DFT results

monoclinic TeSe3O8 [Pm] (under uniaxial strain of +2% in the [010] direction) was studied in HSE06+BSE, where its binding energy Eb of the lowest-energy direct exciton equals 0.745 eV, its lowest bright exciton energy equals 4.131 eV, its optical absorption threshold at 10 per micron equals 4.027 eV, its R(589 nm) equals 15.38 % and its n at 589 nm equals 2.290.

Cd3Zn3S2Se4 [P3m1] was studied in SCAN0, where its theoretical lowest direct band-gap energy E_dir equals 2.839 eV.

tetragonal CuAuAl2Se4 [I-4] (P = 2 GPa) was studied in DFT (PBEsol), where its theoretical lowest direct band-gap energy E_dir equals 0.638 eV.

orthorhombic TiTe5 [Cmmm] was studied in r2SCAN meta-GGA, where its theoretical band-gap energy equals 0.00 eV.

Within DFT (PBEsol), orthorhombic ordered Sn0.5Ge0.5InP2 [Fmm2] (-1.5% (001) biaxial strain) is found to have an atomic volume of 23.4 Å³/atom.

tetragonal TiNb2Pb [P4_2/mmc] was studied in PBEsol+SOC, where its magnetization M equals 0.07 μ_B/atom.

MnNbZn6 [P4/mmm] was studied in SevenNet-l3i5 (machine-learned potential), where its incompressibility equals 105 GPa.

orthorhombic La2NiCuSi4 [Amm2] (+2.4% (001) biaxial strain) was studied in PBEsol+DMFT, where its largest paramagnetic-state d-shell local moment at long times equals 0.027 Bohr magnetons, its maximum short-time (τ = 0) d-shell moment equals 0.985 Bohr magnetons and its effective mass enhancement equals 1.048.

orthorhombic MgNi2O3 [Immm] was studied in HSE06 hybrid DFT, where its largest local magnetic moment (spin contribution) equals 1.727 Bohr magnetons.

trigonal AgCu5 [P-3m1] was studied in MACE-MPA-0 (machine-learned potential), where its formation enthalpy equals 0.08 eV per atom.

Within MACE-MPA-0 (machine-learned potential), cubic MgYIr4 [F-43m] (remark: without LO-TO splitting) is found to have a highest phonon wavenumber at q = 0 (without LO–TO splitting) of 224 cm-1.

CaTeO3 [P21/c] was studied in MACE-MPA-0 (machine-learned potential), where its atomic volume equals 16.2 Å³/atom. Experiment gives CaTeO3 (P-1) a volume of 16.44 Å³/atom (250 K, diffraction).

Within DFT (PBEsol), SnPb3STe3 [P3m1] is found to have an electron effective mass m* of 0.26 m_e.

Within DFT (PBEsol), hexagonal Mn5Si3 [P6_3/mcm] (-0.5% (0001) biaxial strain) is found to have a theoretical band-gap energy of 0.00 eV. Experimentally, unstrained Mn5Si3 (P63/mcm) has a band gap of 0 eV (metallic, no gap).

rhombohedral PbZnTe2 [R-3m] (P = 1 GPa) was studied in DFT (PBEsol), where its atomic volume equals 26.9 Å³/atom.

orthorhombic ordered TlCuS0.5Te0.5 [Amm2] was studied in MGGAC, where its theoretical lowest direct band-gap energy E_dir equals 0.661 eV.